half-Heusler DyNiSb / DFT-PBEsol / mean atomic volume: 20 Å³ per atom [experiment: volume 20.92 Å³/atom (diffraction)]
Au₃Hf (Pmmn) / PET-MAD (a learned potential that was trained on r2SCAN), at its own relaxed structure and not DFT's / mean atomic volume: 18 Å³ per atom
Bi₂Nb₂O₉Sr (Cmc2₁) / B3LYP / mean atomic volume: 15 Å³ per atom [experiment: volume 13.53 Å³/atom (diffraction)]
Cl₃In (C2/m) / MACE-MPA-0 (a learned potential that was trained on PBE), at its own relaxed structure and not DFT's / mean atomic volume: 32 Å³ per atom
CuIn₃K₂Se₆ (C2/c) / rVV10 / mean atomic volume: 30 Å³ per atom [experiment: volume 28.88 Å³/atom (293 K, diffraction)]
Heusler MnNi₂Sn / PET-OMATPES (a learned potential that was trained on r2SCAN), at its own relaxed structure and not DFT's / mean atomic volume: 14 Å³ per atom [experiment: volume 13.85 Å³/atom (diffraction)]
rock-salt YS (Fm-3m) / r2SCAN+D4 / mean atomic volume: 21 Å³ per atom [experiment: volume 20.65 Å³/atom (diffraction)]
Au₂K₂S₄Sn (P-1) / BLYP / mean atomic volume: 37 Å³ per atom [experiment: volume 26.85 Å³/atom (diffraction)]
trirutile O₆Ta₂Zn / DFT-PBE / mean atomic volume: 12 Å³ per atom [experiment: O6Ta2Zn (Pbcn): volume 11.32 Å³/atom (diffraction)]
orthorhombic CrO₃Sm / DFT-r2SCAN / mean atomic volume: 11 Å³ per atom [experiment: CrO3Sm (Pm-3m): volume 11.50 Å³/atom (diffraction)]
trigonal Bi₂Mg₃ / vdW-DF3-opt2 / mean atomic volume: 28 Å³ per atom
BLiO₃Sr (P2₁/c) / DFT-PBEsol / mean atomic volume: 12 Å³ per atom [experiment: volume 11.64 Å³/atom (diffraction)]
B2 CuY / rVV10 / mean atomic volume: 21 Å³ per atom
diaspore (AlO(OH)) (Pnma) / revPBE+D3 / mean atomic volume: 7 Å³ per atom [experiment: volume 7.37 Å³/atom (diffraction)]
Heusler Co₂MnSi / DFT-PBE / mean atomic volume: 11 Å³ per atom [experiment: volume 11.09 Å³/atom (diffraction)]
C14 Mn₂Sc / BLYP / mean atomic volume: 14 Å³ per atom